Computed values

crystal & symmetry & theory & result & lab value \\
\hline
NpFe$_2$Si$_2$ & I4/mmm, #139 & r2SCAN meta-GGA & mean Bader charge (Np) 1.44 e; mean Bader charge (Fe) -0.11 e; mean Bader charge (Si) -0.61 e & - \\
Ca$_3$RhGa$_3$ & C2/m, #12 & r2SCAN meta-GGA & colour CIELAB (L*) 79; colour CIELAB (a*) -1; colour CIELAB (b*) 3; colour CIELAB (C*) 3 & - \\
Ti$_3$CrC$_2$As$_2$ & P3m1, #156 & r2SCAN meta-GGA & bulk modulus 167 GPa & - \\
CaGaAl & P$\bar{6}$m2, #187 & r2SCAN meta-GGA & states at the Fermi level per eV per atom of its element (Ca 3d) 0.42; states at the Fermi level per eV per atom of its element (Ga 4s) 0.019; states at the Fermi level per eV per atom of its element (Ga 4p) 0.36; states at the Fermi level per eV per atom of its element (Al 3p) 0.34 & - \\
PuRh$_2$Au & P4/mmm, #123 & r2SCAN meta-GGA & volume 17.3 Å³ per atom & - \\
EuZrI6 & C2/c & r²SCAN+rVV10 & energy of formation -1.36 eV per atom & - \\
Mn$_2$CoAl$_3$ & P4/mmm, #123 & r2SCAN meta-GGA & permittivity at 633 nm (ε1) 0.21; permittivity at 633 nm (ε2) 18 & - \\
NiZr$_2$S$_4$ & Cm, #8 & r2SCAN meta-GGA & calculated band gap 0.18 eV & - \\
BaSr$_2$MnCl$_8$ & P2/m, #10 & r²SCAN+U+rVV10 & field gradient Vzz (Ba) 10.2 ×10²¹ V/m²; field gradient's asymmetry (Ba) 0.39; quadrupole coupling size (Ba) 58.2 MHz; highest NQR line (Ba) 29.8 MHz; field gradient Vzz (Sr) 3.20 ×10²¹ V/m²; field gradient's asymmetry (Sr) 0.06 & - \\
Ni15O28 & P1 & r²SCAN+U & elastic constant (C24) 13.4 GPa; elastic constant (C25) -7.8 GPa; elastic constant (C26) -64.9 GPa; elastic constant (C34) 32.2 GPa; elastic constant (C35) 26.8 GPa; elastic constant (C36) -28.4 GPa & - \\
SrAu2O4 & I41/a & r2SCAN meta-GGA & mean Bader charge (Sr) 1.66 e; mean Bader charge (Au) 1.14 e; mean Bader charge (O) -0.99 e & - \\
orthorhombic LuFeO$_3$ & Pnma, #62 & r²SCAN+U & volume 11.0 Å³ per atom & volume 10.94 Å³/atom (diffraction) \\
Ti$_2$Ni$_3$ & Cmcm, #63 & r2SCAN meta-GGA & energy of formation -0.41 eV per atom & - \\
BiU$_2$N$_2$ & I4/mmm, #139 & r2SCAN meta-GGA & electrons per atom (filled shells, Bi 6s) 1.6; band centre from the Fermi level (filled shells, Bi 6s) -10.69 eV; electrons per atom (filled shells, Bi 6p) 3.4; band centre from the Fermi level (filled shells, Bi 6p) -2.03 eV; electrons per atom (filled shells, U 6d) 2.0; band centre from the Fermi level (filled shells, U 6d) -3.97 eV & - \\
PbZnTi$_2$O$_6$ & C2/c, #15 & r2SCAN meta-GGA & r2SCAN gap without the coupling 3.01 eV & - \\
RuI$_2$Br & Amm2, #38 & r²SCAN+rVV10 & colour CIELAB (L*) 63; colour CIELAB (a*) -3; colour CIELAB (b*) 2; colour CIELAB (C*) 4 & - \\
CoZr2S4 & Cm & r2SCAN meta-GGA & volume 19.4 Å³ per atom & - \\
Eu3Ga8 & Immm & r2SCAN meta-GGA & shear modulus 36.3 GPa; Young's modulus 89.5 GPa; Poisson ratio 0.23; density 6.98 g/cm³; hydrostatic bulk modulus 53.3 GPa; universal anisotropy index 0.50 & - \\
La$_6$As$_2$P$_3$Se & C2/m, #12 & r²SCAN+rVV10 & colour CIELAB (L*) 62; colour CIELAB (a*) 2; colour CIELAB (b*) 0.00; colour CIELAB (C*) 2 & - \\
Cs(Cl$_2$)(NO$_3$)$_2$ & P$\bar{1}$, #2 & r2SCAN meta-GGA & states at the Fermi level per eV per atom of its element (N 2p) 0.001; states at the Fermi level per eV per atom of its element (Cl 3p) 0.14; states at the Fermi level per eV per atom of its element (O 2p) 0.86 & - \\
Cu$_2$ZrTeSeS & C2/m, #12 & r2SCAN meta-GGA & nearest neighbours (Cu–S) 2.31 Å; nearest neighbours (Zr–S) 2.41 Å; nearest neighbours (Cu–Se) 2.48 Å; nearest neighbours (Cu–Te) 2.56 Å & - \\
Sc$_2$RhSi$_3$ & Cm, #8 & r2SCAN meta-GGA & reflectance (450 nm) 50 %; reflectance (550 nm) 52 %; reflectance (633 nm) 56 %; reflectance (650 nm) 57 % & - \\
Tm2(C2O4)3·6H2O & P-1 & r²SCAN+rVV10 & hole density of states mass 12 m_e; effective density of valence states at 300 K 1e+21 per cm³; distance to the next valence band 0.07 eV & - \\
RbYP$_2$O$_7$ & P2$_1$/c, #14 & r2SCAN meta-GGA & mean Bader charge (Rb) 0.91 e; mean Bader charge (Y) 2.37 e; mean Bader charge (P) 3.88 e; mean Bader charge (O) -1.58 e & - \\
Li$_3$Tl$_2$Br$_5$ & C2/m, #12 & HSE06 hybrid DFT & calculated least direct gap 4.22 eV; calculated band gap with spin-orbit coupling 3.59 eV; calculated least direct gap with spin-orbit coupling 3.90 eV & - \\
Cu$_3$TaTeSe$_2$S & Cm, #8 & r2SCAN meta-GGA & energy of formation -0.56 eV per atom & - \\
BaSrAuGe2Si & Fmmm & r2SCAN meta-GGA & interband ε2 (0.5 eV) 18; interband ε2 (0.75 eV) 39; interband ε2 (1 eV) 21; interband ε2 (1.25 eV) 15; interband ε2 (1.5 eV) 11; interband ε2 (2 eV) 18 & - \\
K$_2$Zr(C$_2$O$_4$)$_3$·2H$_2$O & C2/c, #15 & r²SCAN+rVV10 & electron mass (along c) 1.7 m_e & - \\
Sc$_4$NiGe$_3$ & Pmm2, #25 & r2SCAN meta-GGA & energy of formation -0.78 eV per atom & - \\
BaSrMgWO6 & F-43m & r2SCAN meta-GGA & calculated least direct gap with spin-orbit coupling 3.36 eV & - \\
PaGe$_3$ & Pm$\bar{3}$m, #221 & r2SCAN meta-GGA & volume 19.2 Å³ per atom & - \\
Ti$_2$NbB$_6$ & P6/mmm, #191 & r2SCAN meta-GGA & energy of formation -1.01 eV per atom & - \\